Computed values

Mg2AsBr (R3m, no. 160); DFT (LDA); ΔE$_f$: -0.8 eV per atom
Sn4AsF4Cl (Cm); vdW-DF2; V/N: 25 Å³/atom
1T-HfS$_2$, +1% strain applied along the [1$\bar{1}$00] axis; PBE+D3(BJ); mean ε$_{trans}$: -0.166 %
Pb2ScTaO6 (P4/mmm); SCAN; calculated direct band gap: 2.430 eV
theta-Ni2Si (P63/mmc); DFT-PBEsol; mean density of states in a window of roughly ±0.2 eV centred on E$_F$: 0.578 states/eV per atom
baddeleyite-type HfO$_2$, +1.5% strain applied along the [010] axis; DFT-PBE; unit-cell parameter a: 5.110 Å; lattice parameter b: 5.267 Å; length of lattice vector c: 5.292 Å; D$_{calc}$: 9.952 g/cm^3; average nearest-neighbour interatomic distance: 2.090 Å; shortest bond length from O to its first coordination sphere: 2.056 Å; vs experimental value: HfO2 (P21/c): a = 5.116, b = 5.172, c = 5.295 Å (on the paper's own axes); unstrained HfO2 (monoclinic, P21/c): density = 10.3 g/cm³ (powder)
Al$_4$CuNi$_3$ (P4/mmm), +1.5% strain applied along the [001] axis; DFT-PBEsol; unit-cell parameter a: 4.042 Å; length of lattice vector c: 5.900 Å; D$_{calc}$: 5.989 g/cm^3; average nearest-neighbour interatomic distance: 2.492 Å; shortest bond length from Cu to its first coordination sphere: 2.521 Å; maximum distance from Cu to its first-shell neighbors: 2.521 Å
ordered Sc$_{0.6}$Al$_{0.4}$N (C2/m), +1.5% strain applied along the [100] axis; PET-OMAD-S (machine-learned potential); V/N: 10 Å³/atom
Fe2PtNi5 (Pmmm); rev-vdW-DF2 (remark: doubtful: it includes the strain energy of another functional's geometry); ΔE$_f$: -0.1 eV per atom
ordered AlAs$_{0.5}$Sb$_{0.5}$ (R3m), (0001) biaxial strain, ε = +1.5%; PBE+D3(BJ); V/N: 27 Å³/atom
InAg (P4/mmm); r2SCAN+D4; mean density of states in a window of roughly ±0.2 eV centred on E$_F$: 0.324 states/eV per atom; avg. Fermi velocity v$_F$: 12.22 10⁵ m/s
In$_9$Ni$_4$La$_{11}$ (Cmmm), applied [001]–[010] shear of +1.12%; DFT-PBEsol; average nearest-neighbour interatomic distance: 2.983 Å; shortest bond length from In to its first coordination sphere: 2.937 Å; maximum distance from In to its first-shell neighbors: 3.781 Å
InBSb$_2$ (R3m); DFT-r2SCAN; unit-cell parameter a: 4.144 Å; length of lattice vector c: 21.20 Å; D$_{calc}$: 5.831 g/cm^3; average nearest-neighbour interatomic distance: 2.441 Å
Ni$_2$Pt$_2$SiGe$_3$ (Pm), (001) biaxial strain, ε = +2%; DFT-PBE; mean density of states in a window of roughly ±0.2 eV centred on E$_F$: 0.318 states/eV per atom
Fe2PtNi (Pmmm); PET-OMat-S (machine-learned potential); VRH shear modulus G: 127.4 GPa; Young's modulus (Voigt–Reuss–Hill average): 307.4 GPa; Voigt-Reuss-Hill Poisson ratio ν$_{VRH}$: 0.206; v$_L$ (polycrystal): 5.165 km/s; v$_t$ (polycrystal): 3.141 km/s; θ$_D$^el: 454.5 K
MgHgZnTe3 (Imm2), -2% uniaxial strain along [010]; PET-OMAD-S (machine-learned potential); V/N: 32 Å³/atom
Ba$_2$SrF$_6$ (P$\bar{3}$m1), applied [0001]–[11$\bar{2}$0] shear of +1.12%; optB88-vdW (remark: doubtful: it includes the strain energy of another functional's geometry); E(ε) − E(0): 0.211 meV per atom
Mn$_2$Pb$_3$Ge$_4$O$_{14}$ (P321); DFT-r2SCAN; net magnetic moment μ: 0.3 Bohr magnetons per atom
Zn$_2$Mg$_5$Se$_7$ (Immm); DFT-r2SCAN; ΔE$_f$: -1.2 eV per atom
Co$_2$As (P4/nmm); DFT (LDA) (remark: doubtful: it includes the strain energy of another functional's geometry); ΔE$_f$: -0.2 eV per atom; vs experimental value: Co2As (phase not stated): formation enthalpy = -39.7 kJ/mol (298.15 K)
CoFeMo$_4$B$_4$ (P4/m), +2% (110) biaxial strain, out-of-plane dimension fixed; PW91; net magnetic moment μ: 0.2 Bohr magnetons per atom
CsCl-type RuTi; MS2; V/N: 14 Å³/atom; vs experimental value: volume = 14.42 Å³/atom (diffraction)
RePb$_2$LiO$_6$ (Fm$\bar{3}$m); WC; calculated direct band gap: 1.513 eV
Hf4Cr2CN (P-3m1); PET-OMat-S (machine-learned potential) (remark: without LO-TO splitting); highest Γ-point phonon frequency: 547 1/cm